DFT results

Within r2SCAN, Rh2SrB2 [Fddd] is found to have a volume of 15 Å³/atom. Measurements on it find a volume of 15.02 Å³/atom (diffraction).
Within r2SCAN, GaScO3 [R-3] is found to have a volume of 11 Å³/atom.
Within r2SCAN, AlZr2N MAX phase is found to have a volume of 16 Å³/atom.
Within HSE06, Sc2SiTe [I4_1/amd] is found to have a volume of 23 Å³/atom.